* LaScBr4Cl2 in Pm, +1.5% uniaxial strain along [001]: LDA calculated direct gap E_g,dir 2.242 eV
* CdSc2O4 in Fd-3m: PBE bulk modulus K 140 GPa
* MnNiSb2S6 in C2: r2SCAN+rVV10 (remark: doubtful: it includes the strain energy of another functional's geometry) E_form -0.3 eV per atom
* ScPS4 in I-4: AM05 m_h* (harmonic average over directions) 1.589 m0
* akimotoite (MgSiO3): PBE volume 9 Å³/atom; vs observed: volume = 8.75 Å³/atom (diffraction)
* SnZnS2 in R3m: rev-vdW-DF2 E_form -0.6 eV per atom
* epsilon-TiH2: PET-OMAD-S (machine-learned potential) softest optical mode frequency at q = 0 (negative if unstable) 1153 cm⁻¹
* VPtTe4 in P2/m, at 8 GPa: PBEsol lattice parameter along the a axis 5.387 Å, length of lattice vector b 3.703 Å, lattice parameter c 6.675 Å, D_calc 9.435 g/cm³, mean nearest-neighbour distance 2.632 Å, minimum first-shell distance around Pt 2.629 Å
* ZrW2Mo in P2/m, at 10 GPa: EAM (force field) volume 16 Å³/atom
* BaMnWHfO6 in F-43m: CHGNet 0.3.0 (machine-learned potential) volume 14 Å³/atom
* ordered IrPdGe0.5Si0.5 in P3m1, +0.5% biaxial strain in the (10-10) plane: PBE D(E) averaged from about 0.2 eV below to about 0.2 eV above E_F 0.541 states/eV per atom, E(ε) − E(0) 0.320 meV atom⁻¹, ⟨σ_∥⟩ (tension positive) 0.712 GPa
* VSe2 in Pa-3, at 3 GPa: WC largest local spin magnetic moment μ_spin 2.168 μB
* InGaAlP3 in Cm: GFN1-xTB (tight binding) shear modulus (VRH average) 34.02 GPa, E_Hill 88.10 GPa, Poisson's ratio (Voigt–Reuss–Hill average) 0.295, Vickers hardness (empirical model) 5.136 GPa, isotropic aggregate V_P 5.660 km s⁻¹, transverse acoustic velocity v_T in polycrystalline form 3.052 km s⁻¹
* Zr4CoCu in I422: MACE-MPA-0 (machine-learned potential) (remark: without LO-TO splitting) highest optical phonon frequency at Γ 197 cm⁻¹
* WSiC2 in R3m, +0.75% uniaxial strain along [0001]: PBEsol lattice parameter along the a axis 3.084 Å, lattice parameter c 16.87 Å, D_calc 8.457 g/cm³, mean nearest-neighbour distance 1.930 Å, minimum first-shell distance around W 2.025 Å, longest W–neighbour distance in the first coordination sphere 2.137 Å
* SnGeSiS6 in Cc, -1% biaxial strain in the (001) plane: r2SCAN volume 24 Å³/atom
* ordered Ga0.75Al0.25As in Cm, +1% biaxial strain in the (001) plane: MACE-MPA-0 (machine-learned potential) volume 24 Å³/atom
* BaCa2PbO in P4/mmm, -0.5% biaxial strain in the (100) plane: PBE E(ε) − E(0) 0.379 meV atom⁻¹, ⟨σ_∥⟩ (tension positive) -0.359 GPa
* ordered In0.5Ga0.5AlO3 in R3, +4.5% uniaxial strain along [1-100]: PBE calculated electronic band gap 2.7 eV
* MnFe2 in C2/m: PET-OMat-S (machine-learned potential) volume 11 Å³/atom
* AgBS2 in R3m: SCAN m_h* (harmonic average over directions) 0.689 m0
* L10 FePt, +1% biaxial strain in the (001) plane: PBEsol volume 14 Å³/atom; vs observed: unstrained FePt (P4/mmm): volume = 13.70 Å³/atom (diffraction)
* Ga2S2Se in P-3m1: PBE+D3(BJ) volume 22 Å³/atom
* KAlMo2O8 in P-3m1, at 3 GPa: PET-OMat-S (machine-learned potential) volume 15 Å³/atom